{"compound": "K2Li2SSe", "space_group": "P4mm", "method": "WC", "atomic volume [Å³/atom]": 22.6}
{"compound": "As4S3O", "space_group": "P1", "system": "+3% biaxial strain in the (001) plane", "method": "r²SCAN+D3(BJ)", "atomic volume [Å³/atom]": 23.2}
{"compound": "Zr3C2", "space_group": "C2/m", "method": "PBEsol", "atomic volume [Å³/atom]": 15.3}
{"compound": "Ga2Al3As4Sb", "space_group": "R3m", "method": "PBEsol", "atomic volume [Å³/atom]": 24.0}
{"compound": "Al2Ge", "space_group": "P63/mmc", "method": "rev-vdW-DF2", "atomic volume [Å³/atom]": 23.1}
{"compound": "ScPtAl", "space_group": "P-62m", "method": "BEEF-vdW", "atomic volume [Å³/atom]": 17.8}
{"compound": "Ca4SnP", "space_group": "P4/mmm", "method": "LDA", "atomic volume [Å³/atom]": 28.9}
{"compound": "AlAsO4", "space_group": "F-43m", "method": "HSE06", "remark": "doubtful: two programs disagree under PBEsol", "atomic volume [Å³/atom]": 19.9, "lab value": "AlAsO4 (P3121): volume = 13.63 Å³/atom (293 K, diffraction)"}
{"compound": "CaGa2Se4", "space_group": "P-42m", "method": "PBEsol", "atomic volume [Å³/atom]": 28.3, "lab value": "CaGa2Se4 (Fddd): volume = 25.00 Å³/atom (diffraction)"}
{"compound": "ordered EuS0.25Te0.75", "space_group": "C2/m", "method": "r2SCAN", "atomic volume [Å³/atom]": 32.6}
{"compound": "Zn2GeSiN4", "space_group": "I-4", "method": "r2SCAN", "atomic volume [Å³/atom]": 10.8}
{"compound": "Sn2Ge3C", "space_group": "Cm", "method": "HSE06", "atomic volume [Å³/atom]": 22.0}
{"compound": "Ga3AlAsP3", "space_group": "Pm", "method": "r²SCAN+SOC", "atomic volume [Å³/atom]": 20.9}
{"compound": "BN", "space_group": "F-43m", "system": "+2.4% uniaxial strain along [001]", "method": "PET-OMAD-S (machine-learned potential)", "atomic volume [Å³/atom]": 5.9, "lab value": "unstrained BN (F-43m): volume = 5.91 Å³/atom (diffraction)"}
{"compound": "PdPtIn2", "space_group": "Fm-3m", "method": "r2SCAN", "atomic volume [Å³/atom]": 17.5}
{"compound": "Mg4LiAg2", "space_group": "R-3m", "method": "SevenNet-0 (machine-learned potential)", "atomic volume [Å³/atom]": 20.7}